Simulation summary

1. AlBP2 (R3m, rhombohedral): r²SCAN theoretical smallest direct gap 1.731 eV
2. Pb2SnTiO6 (Pmm2, orthorhombic): HSE06 theoretical smallest direct gap 3.088 eV
3. MgS (P63mc, hexagonal): HSE06@PBE theoretical smallest direct gap 4.362 eV
4. wurtzite ZnO, [0001]–[11-20] shear strain: +1.8%: r²SCAN theoretical smallest direct gap 1.154 eV; vs experiment: unstrained ZnO (P63mc): band gap 3.2 eV (300 K)
5. BN (F-43m, cubic): PBEsol theoretical smallest direct gap 8.883 eV; vs experiment: BN (hexagonal (layered), P63/mmc): smallest direct gap 6.42 eV (film, 300 K, photocurrent excitation spectroscopy)
6. Al2Ga2P3As (Pm, monoclinic), uniaxial [100] strain of +1.6%, laterally clamped: HSE06@PBE theoretical smallest direct gap 2.142 eV
7. RbLiTa2O6 (Pmm2): HSE06@PBE theoretical smallest direct gap 4.160 eV
8. clinoenstatite (MgSiO3) (P21/c): optB88-vdW theoretical smallest direct gap 4.722 eV; vs experiment: MgSiO3 (enstatite, Pbca): band gap 8.8 eV (300 K, normal-incidence specular reflectance)
9. LaYGa2O6 (R32, rhombohedral), uniaxial strain ∥ [0001]: +2%: HSEsol theoretical smallest direct gap 5.645 eV
10. HfSnS2Se2, freestanding sheet, ε_yy = +3%, other strain components zero, y in-plane and ⊥ shortest lattice vector: HSE06 theoretical smallest direct gap 1.058 eV
11. WO3 (Pm-3m): GW (G0W0@PBE) theoretical smallest direct gap 2.329 eV; vs experiment: WO3 (P21/c): smallest direct gap 3.5 eV (direct optical gap, photoelectrochemical)
12. rutile SnO2: r2SCAN+SOC theoretical smallest direct gap 1.777 eV; vs experiment: band gap 3.7 eV (n-type)
13. elpasolite Cs2LiYCl6 (Fm-3m), at 6 GPa: r²SCAN theoretical smallest direct gap 5.345 eV; vs experiment: Cs2LiYCl6 (Fm-3m) at ambient pressure: band gap 7.5 eV (estimate from optical spectroscopy)
14. Zn3Se2S (Imm2): RPBE theoretical smallest direct gap 1.510 eV
15. zinc-blende AlSb: HSE06+SOC theoretical smallest direct gap 1.818 eV; vs experiment: smallest direct gap 2.22 eV (300 K)
16. CuAu-ordered Ga0.5Al0.5As: B3PW91 theoretical smallest direct gap 2.193 eV
17. Pb2MgSe2Te (P-3m1, trigonal): HSE06@PBE theoretical smallest direct gap 1.219 eV
18. SrSnF4 (P4/nmm): HSE06@PBE theoretical smallest direct gap 4.476 eV
19. ordered TlCl0.5I0.5, freestanding sheet: rSCAN theoretical smallest direct gap 2.559 eV
20. Sc2LaAlO6 (R3, rhombohedral): PBEsol0 theoretical smallest direct gap 6.593 eV
21. ordered Ge0.5Si0.5O2 (Cmmm, orthorhombic), at 4 GPa: PBE theoretical smallest direct gap 2.903 eV
22. TaVO5 (Pmc21): B3LYP theoretical smallest direct gap 3.374 eV
23. FeSbAs (Pmn21, orthorhombic), (001) plane strained biaxially by -1%: LAK theoretical smallest direct gap 0.726 eV
24. ordered Hf0.5Zr0.5O2 (P-4m2, tetragonal), (001) plane strained biaxially by -1.2%: SCAN theoretical smallest direct gap 4.915 eV